* hexagonal Ti4C2GeCd (P-6m2): PBEsol formation energy per atom -0.77 eV per atom
* CuAu-ordered InCuS2: r²SCAN+D3(BJ) formation energy per atom -0.69 eV per atom; vs lab value: InCuS2 (I-42d): formation enthalpy -221.7 kJ/mol, or -0.5744 eV/atom
* tetragonal ZrInZn2 (P4/mmm): LAK formation energy per atom -0.32 eV per atom
* BaTlSe6I (P-6m2): r²SCAN formation energy per atom -0.55 eV per atom
* W3Ti (P4/mmm): HSE06 (remark: doubtful: it includes the strain energy of another functional's geometry) formation energy per atom 0.01 eV per atom
* trigonal ordered Hf0.5Ti1.5CAs (P3m1): r²SCAN formation energy per atom -1.05 eV per atom
* trigonal NaLiSnF6 (P312): rSCAN (remark: doubtful: it includes the strain energy of another functional's geometry) formation energy per atom -2.96 eV per atom
* orthorhombic Y3AgAu2Cu3In3 (Imm2): PET-MAD-S 1.6 (machine-learned potential) formation energy per atom -0.49 eV per atom